Formula	Symmetry	System	Theory	Remark	Result	observed
CaAu2Cd	Fm-3m	Ag substituting for Au, 1 in 16	DFT-LDA	-	density of states within about 0.4 eV of the Fermi level 0.369 states/eV per atom	-
Lu2S3	R-3c	(0001) surface, 9.0 Å film	HSE06@PBE	-	ionization energy 7.80 eV	-
FeCoSi4	R-3m	neutral Fe vacancy, 24-atom cell	GGA-PBE	-	density of states within about 0.4 eV of the Fermi level 0.490 states/eV per atom	-
gallium phosphide	-	neutral interstitial H (Hᵢ), 32-atom supercell	PBE+D3	-	net spin moment of the cell 0.909 μB; largest spin moment on one atom 0.107 μB	-
corundum-type gallium oxide	-	-	HSE06@PBE	-	theoretical smallest direct gap 4.167 eV	smallest direct gap = 5.32 eV (corundum)
SnGeSSe₃	Pm, No. 6	-	r2SCAN+D3(BJ)	doubtful	mean electron effective mass 0.45 m_e	-
InGaSe₂	Cm, No. 8	-	PBE+D3(BJ)	-	lattice constant a 16.49 Å; lattice constant b 3.895 Å; lattice constant c 12.09 Å; density 5.294 g/cm³; mean distance to the nearest neighbour 2.536 Å; β of the conventional cell 123.9 °	-
Li₂MgPb	P6₃/mmc, No. 194	neutral Mg vacancy (V_Mg), vs. pure elements, 24 atoms/cell	GGA-PBEsol	doubtful	formation energy 0.96 eV	-
Si2GeSn	R3m	(11-20) surface, 4.1 Å film, hydrogen-capped	HSE	-	ionization energy 5.42 eV	-
Ge₃H	-	atomically thin sheet	PBE+D3(BJ)	-	electron affinity 3.95 eV	-
W₃MoSe₈	Pmm2, No. 25	neutral Se vacancy (V_Se) (site 2 of 4), 24-atom supercell	rev-vdW-DF2	-	mean outward shift of the defect site's first shell of neighbours -0.081 Å; largest shift of a host atom 0.100 Å	-
GeCrTe₃	R-3, No. 148	-	rev-vdW-DF2	-	largest spin moment on one atom 3.010 μB	ordered moment = 3 μB (layered van der Waals crystal, ferromagnetic, single crystal, for Cr, 10 K, magnetization)